Computed values

W2MoS9 in Cmmm | PBEsol | DOS within ~0.4 eV of E_F: 0.568 states/eV per atom
orthorhombic In2Al3As5 in Imm2 | PBEsol | crystallographic density D_x: 4.574 g/cm3 | average distance from each atom to its closest neighbor: 2.487 angstrom | cell parameter a: 4.129 angstrom | cell length b: 20.67 angstrom | unit-cell edge length c: 5.830 angstrom | mean separation ⟨d⟩ between indium and its 4 closest neighbors: 2.614 angstrom
reidite (zirconium silicate), (001) surface plane, t_film = 5.3 Å | HSE06@PBE | theoretical E_gap: 6.2 eV [lab value: bulk ZrSiO4 (phase not stated): band gap = 6.5 eV (approximate)]
cubic Al (aluminum) in Fm-3m, (110) surface plane, t_film = 5.7 Å | PBEsol | surface energy per unit area: 1.1 J m⁻² [lab value: Al (fcc, Fm-3m): mean surface energy = 1.169 J/m² (polycrystal, ultrasonic measurement)]
hexagonal WMo3N4 in P-6m2, neutral vacant Mo site (site 1 of 2), supercell of 32 atoms | PBE | DOS within ~0.4 eV of E_F: 0.382 states/eV per atom
trigonal Y3Lu2AlO9 in P31m | r2SCAN (remark: doubtful) | electron effective mass: 1.65 m0
orthorhombic Sn2S3Te in Ima2, substitutional In on the Sn site (next to 4 S and 2 Te), site fraction 1/8 | vdW-DF-cx (remark: doubtful: it includes the strain energy of another functional's geometry) | substitutional energy: -0.2 eV
rhombohedral MgAl7 in R-3m | PBEsol | DOS within ~0.2 eV of E_F: 0.380 states/eV per atom
orthorhombic MgZnO2 in Cmmm, substitutional Ga on the Zn site, +1.6% (001) epitaxial strain ({001} in tetragonal indexing), dopant fraction 1/8 | r2SCAN | theoretical largest energy gap near the Fermi level: 2.281 eV | theoretical energy gap between occupied and unoccupied states: 0.000 eV [lab value: MgZnO2 (alloy, P63mc): band gap = 4.5 eV (film)]
ZrTiCoSi2 in I-4m2 | PBEsol | DOS within ~0.2 eV of E_F: 0.960 states/eV per atom | spin polarization around the Fermi energy: 31.86 % | maximum atom-resolved spin moment: 0.588 μB
In2SiGeO7 in Cm | PBE0@PBE | theoretical E_gap: 5.0 eV
In3GaS4 in Pm | r2SCAN+D3(BJ) | hole effective mass (harmonic mean over directions): 0.376 m0
hexagonal NbAl5 in P6322, (10-10) surface plane, t_film = 13.0 Å | PBE | average distance from each atom to its closest neighbor: 2.754 angstrom | slab thickness d between the centres of the outermost atoms: 11.43 angstrom | shortest nearest-neighbor distance: 2.686 angstrom
monoclinic Co3NiSi4 in P21, (100) surface plane, t_film = 8.9 Å | PBE | DOS within ~0.2 eV of E_F: 0.759 states/eV per atom
FeNi2 in I4/mmm, (100) surface, 5.0 Å film | EAM (force field) | surface energy per unit area: 2.1 J m⁻²
TiReSi, film, in (10-10) orientation,, thickness ≈ 8 Å, indices referred to the ordered cell | r2SCAN+SOC | DOS within ~0.2 eV of E_F: 0.702 states/eV per atom
monoclinic In3GaTe4 in Pm | r2SCAN+D3(BJ) | average spacing between adjacent layers: 8.792 angstrom
hexagonal BN (boron nitride) in P-6m2, nanosheet, 4 monolayers | r2SCAN | theoretical E_gap: 4.9 eV [lab value: BN (P-6m2): optical gap = 6.1 eV (film, 1 layer, 10 K, deep-UV reflectance and photoluminescence)]
chalcopyrite cadmium tin arsenide in I-42d, neutral As-on-Sn antisite, 32-atom supercell, elemental reference states | PET-MAD-S 1.6 (machine-learned potential) | E_form: 1.1 eV
ferroelectric sodium nitrite, (010) surface plane, t_film = 8.1 Å | r2SCAN | theoretical E_g^dir: 2.180 eV [lab value: bulk NaNO2 (Imm2): optical gap = 3.14 eV (293.15 K, optical absorption edge)]
tetragonal WGeSi in I4mm, neutral N interstitial defect, 27-atom supercell, elemental reference states | PET-OMAD-S (machine-learned potential) | E_form: 2.0 eV
WSnS3Se, nanosheet | r2SCAN (remark: doubtful) | work function: 6.0 eV
triclinic Li9Al4 in P-1, substitutional Ga on the Al site (site 1 of 2), site fraction 1/8 | PBEsol | substitutional energy: -0.4 eV
L12 PtNi3 in Pm-3m | PBE | cell parameter a: 3.653 angstrom [lab value: a = 3.646 Å (295 K)]
GaAlN2 in P3m1, neutral Ga vacancy, 36-atom cell | r2SCAN+rVV10 | net spin magnetisation per cell: 3 μB | maximum atom-resolved spin moment: 0.477 μB
cubic Co4SiGe3 in Im-3m | PBEsol | E_f: -0.2 eV atom⁻¹
monoclinic MgCd2ZnS4 in Pm | PBE (remark: doubtful: it includes the strain energy of another functional's geometry) | E_f: -0.9 eV atom⁻¹
Ga2AsN in P-4m2 | PBE+D3 | volume per atom: 17 Å³/atom
rhombohedral GeSb2Te4 (GST124) in R-3m, (10-11) surface plane, t_film = 7.3 Å | PBEsol | DOS within ~0.2 eV of E_F: 0.512 states/eV per atom
In2Ga2STe3 in P3m1, Zn substituting for In (next to 1 In and 3 Te), 1 in 8 | rev-vdW-DF2 (remark: doubtful: the moment doesn't fit the electron count, so bands are partly filled on this k-mesh) | net spin magnetisation per cell: 0.630 μB | maximum atom-resolved spin moment: 0.039 μB
trigonal TiSnSi2O8 in P3m1 | rigid-ion Morse (force field) | volume per atom: 21 Å³/atom
Hf2SSe3 in C2/m, sheet, 1 layer | HSE06@PBE | theoretical E_gap: 1.4 eV [lab value: bulk Hf2SSe3 (alloy, P-3m1): band gap = 1.35 eV (300 K, optical absorption edge)]